| compound | space group | method | mean atomic volume [Å3/atom] | experiment |
|---|---|---|---|---|
| zinc oxide | P3m1 | PBEsol+D3 | 11.6 | ZnO (P63mc): volume 11.90 Å³/atom (293 K, diffraction) |
| 2H-SnS2 | P-3m1 | r2SCAN+rVV10 | 23.1 | - |